{"formula": "Fe3 Ir8(112) surface", "sg": "C2/m", "xc": "r2SCAN", "work function [eV]": 5.02}
{"formula": "BaMgH4", "sg": "Cmcm", "xc": "r2SCAN", "volume [Å³ per atom]": 13.5}
{"formula": "zincblende GeSi", "xc": "r2SCAN", "density [g/cm³]": 3.92, "energy above competing phases [meV/atom]": 14, "cohesive energy [eV/atom]": 4.26}
{"formula": "N4 Y1 Zr3", "sg": "R-3m", "xc": "r2SCAN", "net moment [μB per atom]": 0.00}
{"formula": "Hf4 O1", "sg": "Cmce", "xc": "r2SCAN", "volume [Å³ per atom]": 18.2}
{"formula": "ZrSn2Se4", "sg": "Pbam", "case": "no spin", "xc": "r²SCAN+rVV10", "energy of formation [eV per atom]": -0.91}
{"formula": "zincblende MgSe", "xc": "r2SCAN", "bulk modulus [GPa]": 50, "lab value": "MgSe (Fm-3m): bulk modulus 62.8 GPa (powder, energy-dispersive X-ray diffraction under pressure)"}
{"formula": "CaSiAs2", "sg": "I-42d", "xc": "r2SCAN", "net moment [μB per atom]": 0.00}
{"formula": "Hf2 N3 Sc1(10-12) surface", "sg": "P-3m1", "xc": "r2SCAN", "surface energy [J/m²]": 1.64}
{"formula": "H1 N1 Ti2(10-13) surface", "sg": "P3m1", "xc": "r2SCAN", "surface energy [J/m²]": 2.21}
{"formula": "α′-FeCo", "xc": "r2SCAN", "energy of formation [eV per atom]": -0.22}
{"formula": "Ge2 Mn2 Tb1(103) surface", "sg": "I4/mmm", "xc": "r2SCAN", "surface energy [J/m²]": 1.04}
{"formula": "Mo2 Ta1 Ti2", "sg": "I4/mmm", "xc": "r²SCAN+rVV10", "remark": "the crystal is unstable", "energy given off on taking up F2 [eV per molecule]": 10.32}
{"formula": "La1 Mo1 O3", "sg": "Pnma", "xc": "r²SCAN+U", "theoretical band gap [eV]": 2.99}
{"formula": "PbGaO(BO3)", "sg": "Pnma", "xc": "r²SCANh", "net moment [μB per atom]": 0.00}
{"formula": "Li1 Mg1 O4 Sb1", "sg": "P4122", "xc": "HSE06", "theoretical least direct gap [eV]": 5.05}